DFT results

Bi$_{2}$Sn$_{3}$Se$_{6}$ (R$\bar{3}$m) was studied in r²SCAN + SOC (remark: The undoped crystal's own electrons and holes change the coefficient by 10 μV/K or more up to 10¹⁹ per cm³ at 300 K, up to 10²⁰ at 600 K and up to 10²⁰ at 900 K, and the second set's often at heavier doping and lower temperature too. Those values hang on the overlap, and on giving electrons and holes the same relaxation time. r2SCAN can close a real gap. HSE06 gives these bands a gap of 0.06 eV), where its undoped Seebeck coefficient with scattering by density of states (300 K) equals 24 μV/K, its undoped Seebeck coefficient with scattering by density of states (600 K) equals -31 μV/K and its undoped Seebeck coefficient with scattering by density of states (900 K) equals -51 μV/K.
Within r²SCAN+U, YCo$_{3}$O$_{6}$ (C2/m) (at 300 K) is found to have a frequency below which heat is carried (50%) of 164 cm-1 and a frequency below which heat is carried (90%) of 334 cm-1.
As measured, Li2NbF6 (P-31m) has a volume of 10.95 Å³/atom (diffraction). Within r2SCAN meta-GGA, Li$_{2}$NbF$_{6}$ (P$\bar{3}$1m) is found to have a volume of 10.8 Å³ per atom.
Within r2SCAN meta-GGA, Mg$_{2}$C$_{3}$ (Pnnm) (at 600 K) is found to have a lattice thermal conductivity (a) of 15 W/(m K), a lattice thermal conductivity (b) of 11 W/(m K) and a lattice thermal conductivity (c) of 13 W/(m K).
Within r²SCAN+rVV10, SrSb (P-62m) (at 300 K) is found to have a lattice thermal conductivity of 2.8 W/(m K), an isotopically pure lattice thermal conductivity of 2.8 W/(m K), a lattice thermal conductivity in 100 nm grains of 1.9 W/(m K), a lattice thermal diffusivity of 2.5 mm²/s, an isochoric heat capacity of 1.09 MJ/(m³ K) and a heat capacity weighted anharmonic linewidth percent of frequency of 1.4.
Within r2SCAN meta-GGA, LiSrAs (Pnma) (at 600 K) is found to have a cubic forces at classical thermal displacements percent of harmonic of 24, a four phonon percent of heat carrying phonons scattering of 20 and a tunnelling percent of conductivity of 15.
Within r²SCAN+U, NiRuSbO$_{6}$ (P$\bar{3}$1c) (remark: without LO-TO splitting) is found to have a highest zone-center phonon of 695 cm⁻¹.
Within r2SCAN meta-GGA, Ti$_{2}$Sn (P6$_{3}$/mmc) (at 300 K) is found to have a median speed (heat carriers along the best direction) of 2.8 km/s and a median lifetime (heat carriers along the best direction) of 6.2 ps.
Electrons in AgAsF$_{6}$ (R$\bar{3}$) was studied in HSE06 + SOC, where its Seebeck coefficient at 300 K (doping 1e+18 per cm³) equals -432 μV/K, its Seebeck coefficient at 300 K (doping 1e+19 per cm³) equals -239 μV/K and its Seebeck coefficient at 300 K (doping 1e+20 per cm³) equals -83 μV/K.
YAlCO (P6$_{3}$mc) was studied in r2SCAN meta-GGA, where its highest phonon frequency equals 797 cm-1, its mean phonon frequency equals 379 cm-1, its Debye temperature of the mean phonon frequency equals 727 K, its widest phonon gap equals 43 cm-1, its zero point energy equals 70.5 meV/atom and its isochoric specific heat at 298 K equals 0.518 J/(g K).
RbDyO2 (R-3m) was studied in r2SCAN meta-GGA, where its isochoric specific heat at 298 K equals 0.312 J/(g K).
Within HSE06 + SOC, Nb$_{3}$S$_{5}$ (P1) is found to have a undoped Seebeck coefficient with scattering by density of states (300 K) of 31 μV/K, a undoped Seebeck coefficient with scattering by density of states (600 K) of 47 μV/K and a undoped Seebeck coefficient with scattering by density of states (900 K) of 58 μV/K.
Within r2SCAN meta-GGA, pyrochlore-type Pd$_{2}$In$_{2}$O$_{7}$ is found to have a strongest infrared line of 664 cm-1, a strongest infrared line's intensity of 3120 km/mol, a total infrared intensity of 5863 km/mol and a highest polar longitudinal frequency of 709 cm-1.
Within r2SCAN meta-GGA, TiSnO$_{4}$ (Cm) is found to have a largest longitudinal e of 1.74 C/m², a largest longitudinal d of 5.2 pC/N, a largest shear d of 5.8 pC/N, a size of hydrostatic d of 4.3 pC/N, a largest longitudinal g of 29.1 mV m/N and a largest thickness coupling k2 of 5.3 %.
Within r²SCAN + SOC, electrons in PbZr$_{3}$O$_{4}$F$_{6}$ (Fm$\bar{3}$m) is found to have a Seebeck coefficient at 300 K (doping 1e+18 per cm³) of -657 μV/K, a Seebeck coefficient at 300 K (doping 1e+19 per cm³) of -459 μV/K, a Seebeck coefficient at 300 K (doping 1e+20 per cm³) of -264 μV/K and a Seebeck coefficient at 300 K (doping 1e+21 per cm³) of -85 μV/K.
Within r2SCAN meta-GGA, Ti$_{7}$TaN$_{8}$ (Fm$\bar{3}$m) is found to have a mean on site force constant (Ti) of 178 N/m, a mean on site force constant (Ta) of 259 N/m and a mean on site force constant (N) of 238 N/m.
monoclinic Ga2S3 (Cc) was studied in r2SCAN meta-GGA (remark: signs depend on the cell's orientation), where its Pockels coefficient (r33) equals 4.13 pm/V, its Pockels coefficient (r13) equals -2.74 pm/V, its Pockels coefficient (r51) equals -1.52 pm/V, its Pockels coefficient (r23) equals -1.18 pm/V, its Pockels coefficient (r42) equals -1.12 pm/V and its Pockels coefficient (r31) equals -0.80 pm/V.
Within r²SCAN + SOC, CuSi2P3 (Cc) (remark: The undoped crystal's own electrons and holes change the coefficient by 10 μV/K or more up to 10¹⁸ per cm³ at 600 K and up to 10¹⁹ at 900 K, and the second set's often at heavier doping and lower temperature too. Those values, of which some even have their sign reversed, hang on the gap, and on giving electrons and holes the same relaxation time. r2SCAN usually makes a gap too narrow. HSE06 gives these bands a gap of 0.98 eV) is found to have a undoped conductivity over relaxation time (300 K) of 0.00016 ×10¹⁸ per Ω m s, a undoped conductivity over relaxation time (600 K) of 0.069 ×10¹⁸ per Ω m s and a undoped conductivity over relaxation time (900 K) of 0.67 ×10¹⁸ per Ω m s.
BiNiO$_{3}$ (R3) was studied in r²SCAN+U, where its vibrational free energy (50 K) equals 55 meV/atom, its vibrational free energy (100 K) equals 53 meV/atom, its vibrational free energy (200 K) equals 42 meV/atom, its vibrational free energy (298 K) equals 23 meV/atom, its vibrational free energy (600 K) equals -74 meV/atom and its vibrational free energy (1000 K) equals -259 meV/atom.
Within r²SCAN + SOC, LaCuSn (P6$_{3}$/mmc) (remark: The undoped crystal's own electrons and holes change the coefficient by 10 μV/K or more up to 10²⁰ per cm³ at 300 K, up to 10²¹ at 600 K and up to 10²¹ at 900 K, and the second set's often at heavier doping and lower temperature too. Those values, of which some even have their sign reversed, hang on the overlap, and on giving electrons and holes the same relaxation time. r2SCAN can close a real gap. HSE06 gives these bands no gap) is found to have a undoped carriers of each sign (300 K) of 4.5e+20 per cm³, a undoped carriers of each sign (600 K) of 5.1e+20 per cm³ and a undoped carriers of each sign (900 K) of 6.3e+20 per cm³.
Within r2SCAN meta-GGA, wurtzite-derived MgGeN$_{2}$ (remark: signs depend on the cell's orientation) is found to have a Pockels coefficient (r33) of 0.82 pm/V, a Pockels coefficient (r23) of -0.31 pm/V, a Pockels coefficient (r13) of -0.20 pm/V, a Pockels coefficient (r51) of -0.10 pm/V and a Pockels coefficient (r42) of -0.08 pm/V.
AgBi2RuO8 (Cmmm) (at 600 K) was studied in r2SCAN meta-GGA, where its cubic forces at classical thermal displacements percent of harmonic equals 25, its four phonon percent of heat carrying phonons scattering equals 15 and its tunnelling percent of conductivity equals 13.
Within HSE06 + SOC, electrons in alpha-PbO2-type SnO$_{2}$ is found to have a highest power factor over relaxation time (300 K) of 2.0 ×10¹⁰ W/(m K² s), a highest power factor over relaxation time (600 K) of 5.4 ×10¹⁰ W/(m K² s) and a highest power factor over relaxation time (900 K) of 9.7 ×10¹⁰ W/(m K² s).
KYW$_{2}$O$_{8}$ (C2/c) was studied in r2SCAN meta-GGA, where its highest phonon frequency equals 949 cm-1, its highest longitudinal phonon frequency at gamma equals 945 cm-1, its mean phonon frequency equals 369 cm-1, its Debye temperature of the mean phonon frequency equals 708 K, its widest phonon gap equals 70 cm-1 and its zero point energy equals 68.7 meV/atom.
Within HSE06 + SOC, electrons in TiP$_{2}$O$_{6}$F$_{2}$ (P$\bar{3}$m1) is found to have a Seebeck coefficient at 600 K (doping 1e+18 per cm³) of -706 μV/K, a Seebeck coefficient at 600 K (doping 1e+19 per cm³) of -508 μV/K, a Seebeck coefficient at 600 K (doping 1e+20 per cm³) of -313 μV/K and a Seebeck coefficient at 600 K (doping 1e+21 per cm³) of -154 μV/K.
Mn$_{3}$V$_{2}$O$_{8}$ (Cmce) was studied in r²SCAN+U and HSE06, where its static dielectric constant equals 12.0.
Within r2SCAN meta-GGA, Ruddlesden-Popper SrLa$_{2}$Al$_{2}$O$_{7}$ (at 600 K) is found to have a frequency below which heat is carried in 100 nm grains (50%) of 143 cm-1 and a frequency below which heat is carried in 100 nm grains (90%) of 476 cm-1.
Cs$_{2}$KAs (P6$_{3}$/mmc) (at 300 K) was studied in r²SCAN+rVV10, where its lattice thermal conductivity equals 0.56 W/(m K), its isotopically pure lattice thermal conductivity equals 0.56 W/(m K), its lattice thermal conductivity in 100 nm grains equals 0.48 W/(m K), its lattice thermal diffusivity equals 0.58 mm²/s, its isochoric heat capacity equals 0.96 MJ/(m³ K) and its heat capacity weighted anharmonic linewidth percent of frequency equals 6.0.
Within r²SCAN + SOC, holes in Bi$_{2}$O$_{2}$S (I4/mmm) (remark: The undoped crystal's own electrons and holes change the coefficient by 10 μV/K or more up to 10¹⁹ per cm³ at 900 K, and the second set's often at heavier doping and lower temperature too. Those values hang on the gap, and on giving electrons and holes the same relaxation time. r2SCAN usually makes a gap too narrow. HSE06 gives these bands a gap of 1.27 eV) is found to have a highest power factor over relaxation time (300 K) of 130 ×10¹⁰ W/(m K² s), a highest power factor over relaxation time (600 K) of 180 ×10¹⁰ W/(m K² s) and a highest power factor over relaxation time (900 K) of 200 ×10¹⁰ W/(m K² s).
Within r2SCAN meta-GGA, KGa3 (I-4m2) (at 600 K) is found to have a frequency below which heat is carried (50%) of 34 cm-1 and a frequency below which heat is carried (90%) of 82 cm-1.
Holes in La$_{6}$MgSn$_{2}$S$_{14}$ (P3) was studied in r²SCAN + SOC, where its highest power factor over relaxation time (with a coefficient of at least 100 microvolt per K, 300 K) equals 4.4 ×10¹⁰ W/(m K² s).
AgInTeSe (I212121) was studied in r²SCAN+rVV10 and r²SCAN, where its elastic constant (C11) equals 56.7 GPa, its elastic constant (C12) equals 43.3 GPa, its elastic constant (C13) equals 42.3 GPa, its elastic constant (C22) equals 61.2 GPa, its elastic constant (C23) equals 44.3 GPa and its elastic constant (C33) equals 57.1 GPa.